Simulation summary

Q: What does r²SCAN with spin–orbit coupling give for YOF in Pnma?
A: The r2SCAN gap with the coupling is 5.62 eV.
In experiments on YOF (R-3m), the band gap is 7.2 eV (powder).